First-principles data

alpha-NaOH (space group Cmcm, No. 63) by r²SCAN+rVV10 => calculated VBM–CBM gap 3.74 eV
PbI2 (space group P63/mmc) by HSE => calculated VBM–CBM gap 2.85 eV; vs experiment: PbI2 (P-3m1): band gap = 2.32 eV (298 K, direct)
orthorhombic YRuGe (space group Pnma, No. 62) by r²SCAN => calculated VBM–CBM gap 0.00 eV
NaBaI3 (space group R-3) by HSE => calculated VBM–CBM gap 4.97 eV
tetragonal Ba2YAgSi2 (space group P-4m2, No. 115) by r²SCAN+rVV10 => calculated VBM–CBM gap 0.00 eV
tetragonal NaCeNTe (space group P4/nmm, No. 129) by HSE => calculated VBM–CBM gap 1.45 eV
β-LiAlH4 by HSE => calculated VBM–CBM gap 5.02 eV
C15 ScNi2 by r²SCAN => calculated VBM–CBM gap 0.00 eV
rhombohedral Mg3MoO6 (space group R3, No. 146) by r²SCAN+rVV10 => calculated VBM–CBM gap 2.81 eV
orthorhombic CsPaO3 (space group Cmmm, No. 65) by HSE => calculated VBM–CBM gap 4.85 eV
trigonal MgNb2O6 (space group P-31m, No. 162) by r²SCAN => calculated VBM–CBM gap 3.58 eV; vs experiment: MgNb2O6 (Pbcn): optical gap = 4.2 eV (single crystal, 15 K, optical absorption edge)
hexagonal ScNi3Os3P4 (space group P-6, No. 174) by GGA-PBEsol => calculated VBM–CBM gap 0.00 eV
orthorhombic CaThZr2Sb2 (space group Pmma, No. 51) by r²SCAN+rVV10 => calculated VBM–CBM gap 0.00 eV
palmierite-type Sr3V2O8 by HSE => calculated VBM–CBM gap 5.29 eV; vs experiment: optical gap = 3.85 eV (rhombohedral, fundamental absorption boundary, optical absorption)
K2NiF4-type Ca2SiO4 by r²SCAN => calculated VBM–CBM gap 4.92 eV
monoclinic SrCCl (space group C2/m, No. 12) by HSE => calculated VBM–CBM gap 5.07 eV
tetragonal RbCaAs (space group P4/nmm, No. 129) by HSE => calculated VBM–CBM gap 2.11 eV
rhombohedral RaBe2O3 (space group R3, No. 146) by HSE => calculated VBM–CBM gap 4.16 eV
rhombohedral ScAlO3 (space group R-3, No. 148) by DD-r²SCANH => calculated VBM–CBM gap 7.65 eV
hexagonal BaCu2 (space group P6/mmm, No. 191) by GGA-PBE => calculated VBM–CBM gap 0.00 eV
rhombohedral CaCN2 (space group R-3m, No. 166) by HSE => calculated VBM–CBM gap 4.77 eV
half-Heusler LiMgP (space group F-43m, No. 216) by r²SCAN+rVV10 => calculated VBM–CBM gap 1.85 eV; vs experiment: band gap = 2.3 eV (cubic MgAgAs type (C1b, half-Heusler), powder, 300 K, UV-Vis diffuse reflectance)
ZnAc2O4 (space group Cmce) by HSE => calculated VBM–CBM gap 2.75 eV
orthorhombic LiIr3 (space group Imm2, No. 44) by GGA-PBE => calculated VBM–CBM gap 0.00 eV